Simulation summary

At the HSE12s level, NiRh2 (space group Immm) (same cell size and shape as IrRh2) shows a density of states within about 0.2 eV of the Fermi level of 0.578 states/eV per atom, a spin polarisation near the Fermi level of -64.60 % and a largest spin moment on one atom of 1.424 μB.
At the PET-OMat-S (machine-learned potential) level, CrFePt2Pd2Cu2 (space group C222) (remark: not the ground state) shows a volume of 14.0 Å³ per atom.
At the DFT-PBEsol level, HgInPSe (space group R3m) (remark: without LO-TO splitting) shows a highest zone-center phonon of 300 cm⁻¹.
At the DFT-PBEsol level, CdHg3Te4 (space group R3m) (at 2 GPa) shows a lowest optical phonon at the zone centre (negative if imaginary) of 16.04 cm⁻¹.
According to DFT-HSE06, Ga4SnAs2Se (space group I-42m) has a formation energy of -0.35 eV per atom.
According to r2SCAN-L, Rh5Ni (space group P4/mmm) has a formation energy of 0.02 eV per atom.
At the DFT (LDA) level, cubic antiperovskite Sr3SnO shows a highest zone-centre vibration of the computed cell of 341.5 cm⁻¹.
According to PET-OMAD-S (machine-learned potential), ScRh3B2 (space group P6/mmm) (+1.5% shear strain between [0001] and [1-100]) (remark: without LO-TO splitting) has a highest zone-center phonon of 647 cm⁻¹.
At the PET-OMAD-S (machine-learned potential) level, V4C3O (space group Cmmm) shows a bulk modulus of 269 GPa.
According to PET-MAD-S 1.6 (machine-learned potential), RbNaS (space group P4/nmm) (+0.5% uniaxial strain along [001]) has a volume of 27.6 Å³ per atom. In the lab, unstrained RbNaS (P4/nmm) shows a volume of 27.78 Å³/atom (diffraction).
At the DFT-r2SCAN level, PbGe (space group P3m1) (on the lattice of SnGe) (remark: without LO-TO splitting) shows a highest zone-center phonon of 264 cm⁻¹.
According to MACE-MPA-0 (machine-learned potential), BeZn4S2Se3 (space group R3m) (remark: without LO-TO splitting) has a highest zone-center phonon of 533 cm⁻¹.
According to DFT-r2SCAN, Rb3TaSeTe3 (space group R3m) (same cell size and shape as K3TaSeTe3) has a lowest optical phonon at the zone centre (negative if imaginary) of 38.29 cm⁻¹, a mean electronic relative permittivity of 4.667 and a long-wavelength refractive index (mean over directions) of 2.160.
According to DFT-r2SCAN, CuAl5 (space group C2/m) has a density of states within about 0.4 eV of the Fermi level of 0.370 states/eV per atom and a highest zone-centre vibration of the computed cell of 349.7 cm⁻¹.
At the DFT-PBEsol level, CdAg (space group R-3m) shows a phonon-limited resistivity at 300 K of 4.0 μΩ cm. Experimentally, CdAg (Pm-3m) has a resistivity of 6.6 μΩ cm (298 K).
According to DFT-HSE06, HfNi5Al4 (space group P4/mmm) has a density of states within about 0.2 eV of the Fermi level of 0.413 states/eV per atom.
According to WC, Mg4ZnCdSe6 (space group C2/m) has a volume of 20.7 Å³ per atom.
At the DFT-PBEsol level, HfSiP2 (space group Pm) shows a lowest optical phonon at the zone centre (negative if imaginary) of 130.9 cm⁻¹.
At the DFT-PBEsol level, Mg2GaSi (space group Amm2) (-2.25% uniaxial strain along [100], other dimensions held) shows a density of states within about 0.2 eV of the Fermi level of 0.225 states/eV per atom, a mean Fermi velocity of 8.303 10⁵ m/s, an energy relative to the unstrained cell of 4.102 meV/atom and a uniaxial stress, positive in tension of -3.198 GPa.
At the optB86b-vdW level, NaNiTiS4 (space group Cm) (pressure: 2.5 GPa) shows a density of states within about 0.2 eV of the Fermi level of 0.492 states/eV per atom.
At the DFT-r2SCAN level, Mg4Mn4SiGe3 (space group I4mm) shows a density of 4.496 g/cm³, a mean distance to the nearest neighbour of 2.591 Å, a lattice constant a of 5.662 Å, a lattice constant c of 12.97 Å, a mean distance from Si to its 4 nearest neighbours of 2.492 Å and a mean distance from Ge to its 4 nearest neighbours of 2.561 Å.
At the PET-MAD-S 1.6 (machine-learned potential) level, SnSi4C5 (space group P3m1) shows an elastic constant C44 of 122.5 GPa, a Poisson's ratio (Hill average) of 0.196, a Vickers hardness (empirical estimate) of 22.46 GPa, a longitudinal speed of sound in a polycrystal of 9.669 km/s, a transverse speed of sound in a polycrystal of 5.943 km/s and an elastic Debye temperature of 865.7 K.
According to DFT-PBEsol, RuN2 (space group Pnnm) has a lowest optical phonon at the zone centre (negative if imaginary) of 196.6 cm⁻¹.
According to DFT-r2SCAN, CrSi2 (chromium disilicide) (space group I4/mmm) has a lowest optical phonon at the zone centre (negative if imaginary) of 321.4 cm⁻¹.